According to PBE, monoclinic In$_4$Ga$_4$P$_5$As$_3$ (Cm, no. 8) has a calculated band gap E$_g$ of 0.24 eV.

At the HSE06@PBE level, alpha-quartz SiO$_2$ (P3$_2$21, no. 154) shows a calculated band gap E$_g$ of 7.72 eV. When SiO2 (P3221) is measured, the optical gap is 9.65 eV (low-loss EELS onset).